Simulation summary

crystal, symmetry, method, volume [Å³ per atom], experiment
Au₂Cu, P3̄m1, DFT-PBEsol, 15.3, -
NiB, Cmcm, PET-OMat-S (machine-learned potential), 8.0, volume 8.02 Å³/atom (diffraction)